{"compound": "ZnAl2O4 spinel", "space_group": "Fd-3m", "system": "-3% biaxial strain in the (110) plane", "method": "MS-PBEl", "average volume per atom [Å³ per atom]": 9.3, "lab value": "unstrained ZnAl2O4 (Fd-3m): volume = 9.44 Å³/atom (diffraction)"}